1. zinc oxide in P6₃/mmc: GW (G₀W₀@PBE) calculated band gap 1.8 eV; vs experiment: ZnO (P63mc): band gap 3.44 eV (0 K, direct)
2. Hf₄Zn₃ in P6/mmm: DFT-PBEsol density of states within about 0.2 eV of the Fermi level 0.919 states/eV per atom
3. HfPtSi2 in Pmc21, -2.4% biaxial strain in the (010) plane: DFT-r2SCAN calculated band gap 0.0 eV
4. ferroelectric orthorhombic zirconia, +2% (100) biaxial strain: DFT-PBEsol volume 12 Å³/atom; vs experiment: unstrained ZrO2 (Pca21): volume 11.28 Å³/atom (diffraction)
5. titanium dioxide(B), -1% (001) biaxial strain: DFT-PBEsol volume 12 Å³/atom; vs experiment: unstrained TiO2 (P42/mnm): volume 10.40 Å³/atom (diffraction)
6. Ni2Si in Pnma: SevenNet-l3i5 (machine-learned potential) volume 11 Å³/atom; vs experiment: volume 10.92 Å³/atom (diffraction)
7. CaMnFeP2 in I-4m2, +1% biaxial strain in the (001) plane: DFT-PBEsol volume 14 Å³/atom
8. rhombohedral sodium niobate in R3c: DFT-r2SCAN formation energy -2.8 eV/atom; vs experiment: NaNbO3 (orthorhombic, Pbcm): formation enthalpy -1287 kJ/mol, or -2.668 eV/atom (298 K)
9. MoRu in P-6m2, at 2.5 GPa: DFT-r2SCAN (remark: without LO-TO splitting) highest zone-center phonon frequency 149 cm-1
10. HgBe₃S₄ in Pm, under 4.5 GPa pressure: DFT-PBEsol lattice constant a 5.877 Å, lattice constant b 3.463 Å, lattice constant c 6.218 Å, density 4.670 g/cm³, mean distance to the nearest neighbour 2.110 Å
11. InFe3O6 in R3: DFT-r2SCAN largest spin moment on one atom 4.010 μB
12. BaCaSn2O6 in Fm-3m: MACE-MPA-0 (machine-learned potential) (remark: without LO-TO splitting) highest zone-center phonon frequency 756 cm-1
13. TiAl₃N₄ in P4̄3m: rVV10 (remark: doubtful) spin polarisation near the Fermi level 64.78 %
14. ordered Sn₀.₂₅Si₀.₇₅O₂ in P2/m, uniaxially strained by -0.75% along [001]: vdW-DF calculated smallest direct gap 3.056 eV
15. LaSbSc₂O₆ in R32: mBJ mean electron effective mass 0.52 m_e
16. PbWO₅ in I4mm: DFT-PBEsol formation energy -1.4 eV/atom
17. TaNbSe₅ in Pm: DFT-PBEsol density 5.752 g/cm³, mean distance to the nearest neighbour 2.491 Å, lattice constant a 5.102 Å, lattice constant b 4.960 Å, lattice constant c 8.041 Å, β of the conventional cell 108.4 °
18. CsRbZrCl₆ in F4̄3m: HSE06@PBE calculated smallest direct gap 5.371 eV
19. In2AsSb in P3m1, at 4.5 GPa: DFT-PBEsol calculated band gap 0.0 eV; vs experiment: InAs0.50Sb0.50 (alloy, zinc blende, F-43m): band gap 0.11 eV (film, 5 K, magneto-infrared transmission)
20. GaN in P63/mmc: DFT-PBE lowest optical phonon at the zone centre (negative if imaginary) -44.68 cm⁻¹, mean electronic relative permittivity 9.282; vs experiment: GaN (wurtzite, P63mc): electronic permittivity 5.4
21. ordered Sn₀.₅Si₀.₅O₂ in Cmmm, +1.2% (010) biaxial strain: revTPSS calculated smallest direct gap 1.756 eV
22. BaMn₅O₇ in P6₃mc: DFT-r2SCAN net magnetic moment 1.8 μB/atom
23. PbCdTe₂ in P3m1: DFT (LDA) mean electron effective mass 0.29 m_e
24. Fe₃In₂ in R3̄m: DFT-r2SCAN (remark: doubtful: it includes the strain energy of another functional's geometry) formation energy 0.1 eV/atom
25. Cs3NiGa4 in Pmmn: DFT-PBE net magnetic moment 0.0 μB/atom
26. ordered In₀.₅Al₀.₅ in Cmmm: DFT-PBEsol volume 22 Å³/atom
27. MnVN2Br2 in P-6m2, +0.75% biaxial strain in the (0001) plane: DFT (LDA) density of states within about 0.2 eV of the Fermi level 0.522 states/eV per atom, spin polarisation near the Fermi level 21.94 %, largest spin moment on one atom 4.117 μB
28. GaGe₂SbTe₅ in P3m1, +0.75% (0001) biaxial strain: PBE+rVV10L (remark: doubtful) density of states within about 0.2 eV of the Fermi level 0.290 states/eV per atom
29. Mg₂Pd in P6₂22: DFT-r2SCAN (remark: doubtful: it includes the strain energy of another functional's geometry) formation energy -0.5 eV/atom
30. AgO₄I in I4̄2m, under biaxial strain of +1% in the (001) plane, other dimensions fixed: PBE+D3(BJ) lowest optical phonon at the zone centre (negative if imaginary) 72.73 cm⁻¹
31. ordered CoGe₀.₄Si₀.₆ in P4/mmm, under 8 GPa pressure: DFT-PBEsol net magnetic moment 0.2 μB/atom
32. Sr₂ZrSnO₆ in I4/m: PBE0@PBE calculated smallest direct gap 6.782 eV